Calculations on monoclinic CsSnSbTe$_3$ (space group P2$_1$/m) with HSE06 hybrid DFT yield a calculated band gap of 1.09 eV.
Calculations on orthorhombic Cs$_3$NaPb$_4$ (space group Cmcm) with HSE06 hybrid DFT yield a calculated band gap of 0.89 eV.
With HSE06 hybrid DFT, we obtain for NaAsF6 (space group Fm-3m) a calculated band gap of 8.11 eV.
In experiments on ZrNiSn (F-43m), the band gap is 0.45 eV (half-Heusler, single crystal, optical reflectivity with Kramers-Kronig analysis). Calculations on half-Heusler zirconium nickel stannide (space group F$\bar{4}$3m) with r2SCAN meta-GGA yield a calculated band gap of 0.61 eV.
With HSE06 hybrid DFT, we obtain for orthorhombic calcium dihydride a calculated band gap of 4.05 eV.
Calculations on CuNbO3F (space group P-1) with HSE06 hybrid DFT yield a calculated band gap of 4.03 eV.
Calculations on Ag2MgSiTe4 (space group I-4) with HSE06 hybrid DFT yield a calculated band gap of 1.78 eV.
With r2SCAN meta-GGA, we obtain for hexagonal LiSrP (space group P6$_3$/mmc) a calculated band gap of 1.74 eV.
With r2SCAN meta-GGA, we obtain for orthorhombic Sr$_2$CaO$_3$ (space group Fddd) a calculated band gap of 3.87 eV.
With r2SCAN meta-GGA, we obtain for orthorhombic LiCaP (space group Pnma) a calculated band gap of 1.66 eV.
Calculations on monoclinic CsTe$_4$ (space group P2$_1$/c) with r2SCANh yield a calculated band gap of 1.14 eV.
With r2SCAN meta-GGA, we obtain for tetragonal Zr$_2$Zn (space group I4/mmm) a calculated band gap of 0.00 eV.
Calculations on CuAlTeS (space group Cc) with HSE06 hybrid DFT yield a calculated band gap of 2.49 eV.
Calculations on tetragonal InSiS$_3$ (space group I4/m) with TASK yield a calculated band gap of 2.85 eV.
Calculations on CuMnP2Se6 (space group P1) with r2SCAN+rVV10 yield a calculated band gap of 0.00 eV.
Calculations on rhombohedral YAuS$_2$ (space group R$\bar{3}$m) with HSE06 hybrid DFT yield a calculated band gap of 2.87 eV.